First-principles data

crystal  space group  system  theory  remark  maximum local spin moment [Bohr magnetons]  measured
BaSrNiO4  Cmcm  -  HSE06  -  0.046  -
nickelous oxide  R-3m  Re<sub>Ni</sub> defect, substituted fraction x = 1/14  MGGAC  doubtful  1.664  -
Sr<sub>4</sub>In<sub>8</sub>O<sub>15</sub>N  Pm  -  r2SCAN+rVV10  -  0.572  -
(110) TiAu<sub>2</sub>Cu surface  P4/mmm  4.2 Å thin film  BEEF-vdW  doubtful  0.876  -
MgMn<sub>2</sub>F<sub>6</sub>  R-3  -  SCAN+rVV10  -  4.608  -
(100) Sr<sub>2</sub>IrNiO<sub>6</sub> surface  I4/m  10.9 Å thin film  HSE06  -  1.711  -
cubic double perovskite strontium aluminum tantalate  -  Zn<sub>Al</sub> defect, substituted fraction x = 1/4  RS-DDH  -  0.156  -
NbCr<sub>2</sub>Se<sub>6</sub>  -  Nb<sub>Cr</sub> (q = 0) defect in a sheet, supercell size: 27 atoms  HSE06  -  2.904  -
(10-10) MgVN<sub>2</sub> surface  R-3m  6.7 Å thin film  r2SCAN  doubtful  1.255  -
Ca5MnP4  Cm  -  r2SCAN+rVV10  not the ground state  4.234  -
Ba6RuOsN6O  R3  -  HSE06  -  0.998  -
NiTa2O6  P42/mnm  -  LDA+U  -  1.776  ordered moment = 1.93 μB (for Ni, at 2 K, by neutron diffraction, on a powder)
Cd<sub>4</sub>MnSe<sub>4</sub>Te  I-4  -  r2SCAN+rVV10  -  4.451  -
SrCuCrS<sub>3</sub>  P2<sub>1</sub>/m  -  SOGGA  -  2.875  -
Rb<sub>2</sub>N<sub>3</sub>I  P4/mbm  Te<sub>I</sub> defect, substituted fraction x = 1/8  TASK  doubtful: differences from other cells or methods may come from unequal k-meshes, smearings or other settings  0.473  -
(001) MgFeF<sub>4</sub> surface  C2/c  5.3 Å thin film  r2SCAN+rVV10  -  3.603  -
magnesium ditantalate  P4<sub>2</sub>/mnm  Mn<sub>Mg</sub> defect, substituted fraction x = 1/4  HISS  doubtful: differences from other cells or methods may come from unequal k-meshes, smearings or other settings  4.402  -
(11-20) BaMoF<sub>6</sub> surface  R-3  15.9 Å thin film  r2SCAN  -  1.359  -
CrTe<sub>2</sub>I  C2/m  -  TASK  -  3.325  -
MnBiSe<sub>2</sub>Br  Pnma  -  r2SCAN  not the ground state  4.564  -
Sr2CuFeO3S  P4/nmm  (100) surface, 7.7 Å film  HSE03  -  4.042  -
(10-10) Rb<sub>2</sub>LiTiCl<sub>6</sub> surface  P-3m1  18.1 Å thin film  PBEsol  -  0.831  -
SrMnZrN3  -  (110) film, about 9 Å thick (on the ordered crystal's own axes), with Pb for the outermost Sr  HSE06  -  2.854  -
TaVO<sub>5</sub>  Pnma  C<sub>O</sub> defect (site 3 of 4), substituted fraction x = 1/20  DD-RSH-CAM  doubtful: differences from other cells or methods may come from unequal k-meshes, smearings or other settings  0.941  -
ScNiF<sub>5</sub>  C2/c  -  r2SCAN+rVV10  not the ground state  1.763  -
NiAsO<sub>4</sub>  I4<sub>1</sub>md  -  TPSS  -  0.873  -
Mn<sub>2</sub>VPO<sub>7</sub>  Cm  -  PBEsol  -  3.983  -
LiRaFeF<sub>6</sub>  P312  -  HISS  -  4.318  -
TiVO<sub>4</sub>  Pmc2<sub>1</sub>  -  r2SCAN+D3(BJ)  -  0.799  -
(11-20) BaMnP<sub>2</sub>Se<sub>8</sub> surface  P-3  9.1 Å thin film  r2SCAN  -  3.793  -
RbMgCrF6  P312  (11-20) surface, 7.8 Å film  r2SCAN  -  2.552  -
H<sub>3</sub>OBr  R3m  N<sub>O</sub> defect, substituted fraction x = 1/9  MVS  doubtful: differences from other cells or methods may come from unequal k-meshes, smearings or other settings  0.614  -